Calculated properties

| Compound | Symmetry | Case | Functional | Remark | Result | expt. |
|---|---|---|---|---|---|---|
| zinc-blende ZnSe(110) slab | F-43m | d_slab = 12.0 Å | GLLB-SC | - | calculated Eg 3.0 eV | bulk ZnSe (zincblende, F-43m): band gap = 2.7 eV (298 K) |
| NaNCO(11-20) slab | R3m | d_slab = 3.5 Å | DFT (r2SCAN) | - | electron affinity (EA) 1.3 eV | - |
| Ga6SeS5 | - | sheet | MACE-MPA-0 (machine-learned potential) | - | Γ-point frequency of the computational cell's topmost phonon branch 317.2 cm^-1 | - |
| Th2S3-type titanium(III) oxide(001) slab | Pnma | d_slab = 16.4 Å | DFT (PBE) | - | calculated Eg 0.0 eV | bulk Ti2O3 (corundum): band gap = 0.1 eV (approximate, low-temperature semiconducting phase) |
| LiMgPtSn | F-43m | neutral Pt vacancy defect (Vac_Pt), 32-atom cell, chemical potentials of the pure elements | RPBE | doubtful: it includes the strain energy of another functional's geometry | energy of formation 2.3 eV | - |
| gamma-TiCu | P4/nmm | (110) surface, 4.4 Å film | EAM (force field) | - | surface energy per unit area 1.5 J/m^2 | - |
| TiSnS2Te2 | P3m1 | neutral Ti vacancy defect (Vac_Ti), 24-atom cell, chemical potentials of the pure elements | PET-OMat-S (machine-learned potential) | doubtful: it includes the strain energy of another functional's geometry | energy of formation 3.6 eV | - |
| trigonal tellurium(0001) slab | - | d_slab = 5.9 Å | DFT (PBE) | doubtful: it includes the strain energy of another functional's geometry | surface energy per unit area 0.1 J/m^2 | - |
| NbMo | - | (010) film, ~9 Å thick ({110} of the parent cubic lattice), outermost Mo replaced by Re | DFT (PBE) | doubtful | density of states N(E) averaged over approximately EF ± 0.2 eV 0.779 states/eV per atom | - |
| ordered Zr0.5Ti0.5Se2 | P2/m | sheet, 1L | PBE+D3(BJ) | - | energy of cleavage 0.5 J/m^2 | - |
| AgSn2(111) slab | Fm-3m | d_slab = 11.8 Å | PET-OMat-S (machine-learned potential) | - | surface energy per unit area 0.3 J/m^2 | - |
| ordered GaAs0.25P0.75 | P-43m | - | GFN1-xTB (tight binding) | - | enthalpy of mixing ΔH_mix from the F-43m end members GaP and GaAs -15.82 meV atom⁻¹ | - |
| Ba3SSe2 | P-6m2 | neutral Se interstitial, 36-atom cell, from the pure elements | RPBE | doubtful: it includes the strain energy of another functional's geometry | energy of formation 0.8 eV | - |
| Pb6S5Se | C2/m | - | LAK | doubtful | mh* (harmonic average over directions) 0.184 mₑ | - |
| WMoN(110) slab | I4_1md | d_slab = 7.5 Å | MACE-MPA-0 (machine-learned potential) | - | surface energy per unit area 2.3 J/m^2 | - |
| AlCu | P-6m2 | (11-20) surface, 11.0 Å film | DFT (r2SCAN) | - | density of states N(E) averaged over approximately EF ± 0.2 eV 0.257 states/eV per atom | - |
| Cs2PbSnI6 | Pmc2_1 | - | DFT-LDA | - | a 4.654 Å; unit cell dimension b 17.23 Å; cell length c 10.16 Å; calculated density 5.516 g cm⁻³; average nearest-neighbour interatomic distance 3.229 Å; average bond length from Sn to its 6 closest atoms 3.152 Å | - |
| Sb2SeSTe | Pm | - | PET-OMat-S+D3(BJ) (machine-learned potential) | - | B0 36 GPa | - |
| LaNi2P2 | I4/mmm | - | PET-OMat-S (machine-learned potential) | - | volume per atom 16 Å³/atom | volume = 15.47 Å³/atom (diffraction) |
| LiZn3(0001) slab | P6_3/mmc | d_slab = 8.6 Å | r2SCAN+D4 | - | density of states N(E) averaged over approximately EF ± 0.2 eV 0.272 states/eV per atom | - |
| B1 hafnium carbide | - | Si dopant on a C site (Si_C), 1 out of 27 | DFT (PBE) | - | density of states N(E) averaged over approximately EF ± 0.4 eV 0.151 states/eV per atom | - |
| Y2Sc2Si3 | P-6m2 | - | DFT (r2SCAN) | doubtful | density of states N(E) averaged over approximately EF ± 0.2 eV 0.460 states/eV per atom | - |
| ordered In0.8Ga0.2As0.8Sb0.2(11-20) slab | R3m | d_slab = 4.3 Å | DFT (PBE) | doubtful: it includes the strain energy of another functional's geometry | surface energy per unit area 0.3 J/m^2 | - |
| Sn6MgZnO8 | P1 | - | LDA+U | - | volume per atom 16 Å³/atom | - |